[HSE] NbAl₂LaSr₂O₉ (P3̄m1, #164): cell volume per atom = 11.4 Å^3/atom
[r²SCAN] Sc₄Ca₂O₇ (P1̄, #2): reflectance contrast between polarisations at 633 nm = 5 points, average interband ε2 from 800 to 2500 nm = 5.6, average C_abs/V of a small sphere in water (λ = 700–1350 nm) = 37.1 μm² per μm³, average C_abs/V of a small sphere in water (λ = 400–700 nm) = 13.2 μm² per μm³
[r2SCAN+rVV10] IrSr₂K (R3̄m, #166): E_form = 0.06 eV/atom
[GGA-PBEsol] Fe₂Mo₂V₂Si₅ (Ibam, #72): shear modulus = 123 GPa, Young's modulus = 312 GPa
[HSEsol] OsGaAl (Fdd2): total magnetic moment per atom = 0.00 μB per atom
[Boltzmann equation in r2SCAN+rVV10] Sn₃P₄ (P4̄3m, #215), temperature: 300: mean phonon thermal conductivity κph at 300 K calculated using r2SCAN with van der Waals corrections = 16.3 W/m-K, κ_lat along the lowest-conductivity axis (T = 300 K, BTE, r²SCAN) = 16.32 W/m-K, ratio of largest to smallest principal lattice thermal conductivity at 300 K from the phonon Boltzmann equation at the r²SCAN level = 1.00, mean relative phonon linewidth at 300 K (BTE, r2SCAN) = 0.50 %, relative coherence contribution to the lattice thermal conductivity at 300 K (BTE, r2SCAN) = 1.00 %
[r2SCAN+rVV10] PbSe₄ (P2₁, #4): E_form = -0.23 eV/atom
[r²SCAN] InCu₂BSe₄ (I4̄, #82): mass per unit volume = 5.73 g/cm^3, energy relative to competing phases = 51 meV atom⁻¹, energy of cohesion = 3.66 eV/atom
[Boltzmann equation in the hybrid HSE06] SnHfO₄ (P2/c, #13), temperature: 300: HSE06-BTE ⟨κl⟩ at 300 K = 16.36 W/m-K, lowest principal lattice thermal conductivity κ_lat at T = 300 K with the HSE06 hybrid functional = 13.3 W/m-K, lattice thermal conductivity anisotropy ratio κ_max/κ_min at 300 K (BTE, HSE06) = 1.41, mean ratio of phonon linewidth to phonon frequency at 300 K from the Boltzmann equation with HSE06 force constants = 1.08 %, HSE06 BTE fraction of phonon thermal conductivity arising from intermode tunneling at 300 K = 1.89 %
[r2SCAN+rVV10 with independent particles and HSE06's gap, where absorption reaches 1 per μm] HgMoAsPSe2 (P3m1), gap: HSE06, wavelength: 954, thickness: 500: optical absorption edge taken at α = 1 μm⁻¹ = 1.23 eV
[r²SCAN] Tc₂ReSi (102) surface (P4/mmm, #123): surface energy γ = 2.36 J m⁻²
[r²SCAN] InLiP (0001) surface (P3̄m1, #164): surface energy γ = 0.40 J m⁻²
[r2SCAN+rVV10] RuSbAs (Pmn21): mass per unit volume = 8.70 g/cm^3, energy relative to competing phases = 27 meV atom⁻¹, energy of cohesion = 4.54 eV/atom [experiment: RuSbAs (loellingite, Pnnm): density = 8.45 g/cm³ (298 K)]
[G0W0@r2SCAN] (C₂H₆)(CH₄)(HCl)₂(PCl₂F) (P1, #1), gap: G0W0: calculated Eg^dir (G0W0, no excitonic effects) = 8.50 eV
[phonons at Γ and the response to a field (r2SCAN+rVV10)] PbCsP (P6₃mc, #186), temperature: 600, bands: hse06, carriers: holes, doping: 19: total (electronic + ionic) dielectric constant passed to AMSET = 11.8, polar phonon effective energy ħω_eff = 21 meV
[r2SCANh] SrLaNi2O6 (Fm-3m): mass per unit volume = 6.70 g/cm^3, energy relative to competing phases = 76 meV atom⁻¹
[r²SCAN] Ru₂W (Pnma, #62): cell volume per atom = 14.3 Å^3/atom
[r²SCAN] VGe₂ (I4/mmm, #139): E_form = -0.08 eV/atom
[r²SCAN] WTaSi₄ (P4/mmm, #123): cell volume per atom = 13.9 Å^3/atom
[r²SCAN] Zn₆Nd₂Ge₃ (101̄0) surface (P6̄2m, #189): surface energy γ = 1.15 J m⁻²
[HSE] 2H-SiC: calculated direct band gap = 5.06 eV, mass per unit volume = 3.24 g/cm^3, energy relative to competing phases = -273 meV atom⁻¹ [experiment: density = 3.2 g/cm³ (2H wurtzite, single crystal, X-ray density, X-ray diffraction); SiC (cubic, F-43m): smallest direct gap = 6.0 eV (300 K)]
[strained cells' stresses (r2SCAN)] ordered SnTe₀.₂S₀.₈ (Cmc2₁, #36), temperature: 600, bands: hse06, carriers: holes, doping: 19: longitudinal (P-wave) modulus fed into AMSET = 38 GPa
[r2SCAN+rVV10] InSi₂P (P2₁, #4): shear modulus = 47 GPa, Young's modulus = 118 GPa
[r2SCAN+U+rVV10] CuBF₅ (P2₁/c, #14): cell volume per atom = 11.8 Å^3/atom
[r²SCAN] WCa₃O₆ (P2₁/c, #14): calculated energy gap = 3.63 eV [experiment: band gap = 3.6 eV (powder, diffuse reflectance)]
[r²SCAN] HfTiTa3Nb3 (R-3m): E_form = 0.06 eV/atom
[r²SCAN] Ga₃Lu (P6₃/mmc, #194): electrical resistivity at 300 K = 18.5 μΩ-cm [experiment: Ga3Lu (AuCu3 type, Pm-3m): resistivity = 11.2 μΩ cm (single crystal, 300 K, four-probe dc)]
[r²SCAN] beta-Ca: E_form = 0.02 eV/atom
[r²SCAN] BiPd₂Sm (Fm3̄m, #225): E_form = -0.77 eV/atom
[r2SCAN's bands fitted to HSE06's (with spin-orbit coupling)] rock-salt PbTe (Fm3̄m, #225), temperature: 300, bands: hse06, carriers: holes, doping: 19: band gap used in the calculation (HSE06 with spin-orbit coupling) = 0.20 eV
[Boltzmann equation in the hybrid HSE06] ZnSi₂Se (R3m, #160), temperature: 300, grain: 20: HSE06-BTE ⟨κl⟩ at 300 K = 22.36 W/m-K, LTC in the most thermally resistive direction at 300 K from the phonon Boltzmann equation at the HSE06 level = 17.98 W/m-K, lattice thermal conductivity anisotropy ratio κ_max/κ_min at 300 K (BTE, HSE06) = 1.37, mean ratio of phonon linewidth to phonon frequency at 300 K from the Boltzmann equation with HSE06 force constants = 0.66 %, HSE06 BTE fraction of phonon thermal conductivity arising from intermode tunneling at 300 K = 0.41 %, directionally averaged HSE06 κL at 300 K with 20 nm grains = 5.86 W/m-K
[fully quasi-harmonic phonons in HSE06 (with r2SCAN's k-mesh correction)] YNbN2 (P63/mmc): full-QHA orientation-averaged linear expansion coefficient αL at 300 K with the HSE06 hybrid functional = 5.4 ppm/°C